| crystal | space group | case | experiment | theory | result |
|---|---|---|---|---|---|
| hcp Ni | P63/mmc | +3% biaxial strain in the (0001) plane, other dimensions held | - | EAM (force field) | E_strained − E_unstrained 24.52 meV atom⁻¹; average in-plane normal stress (+ tensile, − compressive) 10.94 GPa |
| Ta2LiRbO6 | Fm-3m | 10 GPa | - | DFT-PBEsol | atomic volume 12 A^3/atom |
| Sn3Si5 | Cmm2 | +2% uniaxial deformation along [100] | - | DFT-PBEsol | distance from silicon to the furthest atom in its first coordination sphere 2.598 Å; mean ε_trans -0.466 % |
| Zn6CdBeS8 | P-42m | - | - | DFT-PBE | calculated direct band gap 2.082 eV |
| MoTaS4 | P-6m2 | +2% biaxial strain in (0001), no Poisson relaxation | - | PBE+D3(BJ) | average nearest-neighbour interatomic distance 2.450 Å; shortest center-to-vertex distance in the Ta coordination polyhedron 2.467 Å; distance from tantalum to the furthest atom in its first coordination sphere 2.467 Å |
| zincblende indium arsenide | - | -1.5% uniaxial deformation along [111] | unstrained InAs (F-43m): volume 27.79 Å³/atom (diffraction) | DFT-PBE | atomic volume 30 A^3/atom |
| hafnium oxide (HfO2) | P42/nmc | 2 GPa | HfO2 (P21/c) at ambient pressure: volume 11.53 Å³/atom (diffraction) | PET-OMat-S (machine-learned potential) | atomic volume 11 A^3/atom |
| thorium (Th) | Fm-3m | relaxed from fcc | shear modulus 28 GPa (298 K), Young's modulus 73.1 GPa (fcc), C11 75.5 GPa (fcc, single crystal, 298 K), C12 48.9 GPa (single crystal, 300 K, ultrasonic resonance and pulse-echo), C44 47.8 GPa (single crystal, 298 K, adiabatic), Poisson's ratio 0.27 (fcc (α-Th), 298 K, annealed) | SevenNet-l3i5 (machine-learned potential) | VRH shear modulus G 20.68 GPa; Young's modulus E in the Hill approximation 55.37 GPa; C11 82.12 GPa; C12 44.90 GPa; C44 22.18 GPa; ν_H 0.339 |